Compound  Symmetry  Case  Theory  Remark  Atomic volume [Å³ per atom]  measured
Sr3ZnO4  Cmmm  -  r²SCAN  -  15.6  -
Mg₂SrH₆  P4/mmm, no. 123  at 8 GPa  r²SCAN  -  11.0  -
Hf6C  P-31m  -  r²SCAN  -  20.2  -
RhPtFeGe  F4̄3m, no. 216  -  HISS  doubtful  14.0  -
Bi₂Se₂IBr  Pm, no. 6  -  r²SCAN+D3(BJ)  -  34.0  -
B1 lead sulphide  -  -  rev-vdW-DF2  -  27.7  volume = 26.15 Å³/atom (diffraction)
ScSb  P63/mmc  at 2 GPa  GGA-PBEsol  -  24.3  ScSb (Fm-3m) at ambient pressure: volume = 25.05 Å³/atom (diffraction)
Ga₄CdP₄Se  R3m, no. 160  uniaxial strain ∥ [0001]: +0.5%  r²SCAN  -  21.7  -
AlGa₂NSb₂  P3m1, no. 156  -  DFT-LDA  -  22.2  -
Ag₂GeS₃  Cc, no. 9  under biaxial strain of -1% in the (010) plane  HSE  -  22.3  unstrained Ag2GeS3 (Cmc21): volume = 22.06 Å³/atom (diffraction)
MnP-type nickel monosilicide  -  -  DFT-LDA  -  11.5  volume = 12.15 Å³/atom (diffraction)
Ca6S5Se  C2/m  at 6 GPa  r²SCAN  -  21.7  -
Pt₅MgP  P4/mmm, no. 123  -  GGA-PBEsol  -  15.0  -
AlFe₃Si₂  P4/mmm, no. 123  -  mBEEF  -  10.4  -
CsSbBr₆  R3̄, no. 148  -  GGA-PBEsol  -  34.3  -
Zn₂InMo  P4/mmm, no. 123  -  GGA-PBEsol  -  16.8  -
FeB-type LaSi  Pnma  -  GGA-PBEsol  -  24.8  volume = 25.16 Å³/atom (diffraction)
Al₆AgCuNi₄  C2/m, no. 12  -  r²SCAN  -  12.6  -
Zr₄Hf  Immm, no. 71  under biaxial strain of +1% in the (010) plane  GGA-PBEsol  -  22.3  -
ZnAl2SiP4  I-42m  -  HSE  -  19.8  -
Cd₃Hg₂S₄Se  R3m, no. 160  under biaxial strain of +1% in the (0001) plane  r²SCAN  -  26.6  -
FeMnB₂  Imm2, no. 44  -  r²SCAN  -  8.3  -
Ba₃GeO₅  P4̄3m, no. 215  -  GGA-PBEsol  -  18.8  -
CrB-type YSi  Cmcm  +0.8% uniaxial strain along [100]  HSE  -  21.6  -
Cd3HgS3Se  Amm2  -  r²SCAN  -  26.4  -
SnPbSeTe  Amm2, no. 38  under biaxial strain of +1% in the (010) plane  DFT-LDA  -  28.3  -
TiSi₂C₃  P3m1, no. 156  -  r²SCAN  -  11.2  -
CdPd₂Ca₂  Immm, no. 71  -  HISS  -  23.2  -
In3Ga4P6As  R3m  +3% biaxial strain in the (0001) plane  GFN1-xTB (tight binding)  -  24.9  -
Nb₃CON  Imm2, no. 44  -  r²SCAN  -  11.7  -
WGe  P2₁3, no. 198  uniaxial strain ∥ [111]: -1.5%  GGA-PBEsol  -  15.1  -
AlGa₅N₆  P3m1, no. 156  -  PET-OMAD-S+D3(BJ) (machine-learned potential)  -  11.0  -